Calculated properties

Compound, Space group, System, measured, Method, Remark, Result
C15 ScIr2, Fd-3m, -, formation enthalpy = -199 kJ/mol (by direct synthesis calorimetry), r²SCAN+D3, -, energy of formation -0.81 eV/atom
monoclinic copper(II) fluoride, P2₁/c, -, "formation enthalpy = -544 kJ/mol (298 K, thermochemical tables)", RPBE, -, energy of formation -1.46 eV/atom
triniobium octabromide, R3̄m, -, -, vdW-DF-cx, -, net moment 0.00 μB/atom
α-bismuth triborate, -, -, "a = 7.116, b = 4.993, c = 6.508 Å (monoclinic, crystal structure from earlier work, on the paper's own axes)", AM05, it relaxed far from the starting structure, lattice constant a 6.853 Å; lattice constant b 5.524 Å; lattice constant c 6.642 Å; cell angle β 104.98 degrees
chalcopyrite cadmium silicon arsenide, -, -, "a = 5.884, c = 10.882 Å (chalcopyrite, 298 K)", B3LYP, -, lattice constant a 5.991 Å; lattice constant c 11.175 Å
diiron arsenide, P4/nmm, -, "a = 3.627, c = 5.973 Å (Cu2Sb type)", vdW-DF2, -, lattice constant a 3.988 Å; lattice constant c 5.761 Å
beta-sodium ferrite, -, -, "a = 5.672, b = 7.136, c = 5.377 Å (diffraction, on the paper's own axes)", LAK, -, lattice constant a 5.712 Å; lattice constant b 7.040 Å; lattice constant c 5.400 Å
monoclinic cerium(III) phosphate, -, -, "formation enthalpy = -1964 kJ/mol (powder, 298 K, oxide melt solution calorimetry)", HSE06+D3, -, energy of formation -3.25 eV/atom
Ni31Si12, P321, -, volume = 11.01 Å³/atom (diffraction), HSE06, -, volume 10.6 Å³/atom
tugarinovite (molybdenum dioxide), -, -, "formation enthalpy = -588.9 kJ/mol, or -2.035 eV/atom (298 K)", PBE, -, energy of formation -1.93 eV/atom
rock salt manganese(II) sulfide, -, -, -, AM05, in its own antiferromagnetic order, net moment 0.00 μB/atom
pseudobrookite-type magnesium dititanate, -, -, Young's modulus = 250 GPa (298 K), AM05, -, isotropic shear modulus 73.9 GPa; isotropic Young's modulus 193 GPa; isotropic Poisson's ratio 0.308; elastic constant C11 312 GPa; elastic constant C12 150 GPa; elastic constant C13 106 GPa
fluorite cadmium fluoride, Fm3̄m, -, "longitudinal speed of sound = 4.829 km/s (fluorite, 295 K, Hill average of single-crystal constants, ultrasonic pulse), transverse speed of sound = 2.26 km/s (fluorite, 295 K, Hill average of single-crystal constants, ultrasonic pulse), Debye temperature = 328 K", r²SCAN+D3, -, longitudinal speed of sound 5.03 km/s; transverse speed of sound 2.34 km/s; Debye temperature 330 K
rock salt strontium selenide, -, -, volume = 30.23 Å³/atom (diffraction), rVV10, -, volume 31.3 Å³/atom
hexagonal close-packed titanium, -, -, volume = 17.64 Å³/atom (diffraction), OFR2, -, volume 17.0 Å³/atom
Heusler Mn₂VGa, -, -, -, PBEsol, -, energy of formation -0.22 eV/atom
strontium hafnate, Pnma, -, "a = 4.069 Å (perovskite, pseudocubic cell, on the paper's own axes)", revTPSS, -, lattice constant a 5.808 Å; lattice constant b 8.179 Å; lattice constant c 5.780 Å
cubanite (CuFe2S3), Pnma, -, "bulk modulus = 64 GPa (orthorhombic cubanite, powder, 300 K, XRD volume compression)", PBE, -, bulk modulus 65 GPa
Ag₂GeS₃, Cmc2₁, -, volume = 22.06 Å³/atom (diffraction), HSEsol, -, volume 21.7 Å³/atom
TiCl4, P21/c, -, -, HSEsol, -, calculated least direct gap 4.94 eV
cerium vanadate, I4₁/amd, -, "a = 7.383, c = 6.485 Å (zircon)", r²SCAN0, -, lattice constant a 7.367 Å; lattice constant c 6.474 Å
Ti₂InC, P6₃/mmc, -, -, r²SCAN+D4, -, isotropic shear modulus 108 GPa; isotropic Young's modulus 259 GPa; isotropic Poisson's ratio 0.194; elastic constant C11 311 GPa; elastic constant C12 71.9 GPa; elastic constant C13 59.0 GPa
ScCo₂, Fd3̄m, -, -, PBE, -, spin moment of Co 1.13 μB
arsenic triiodide, R3̄, using the r2SCAN-rVV10 relaxed structure, "band gap = 2.08 eV (293 K, indirect, optical absorption)", GLLB-SC, -, calculated band gap 3.28 eV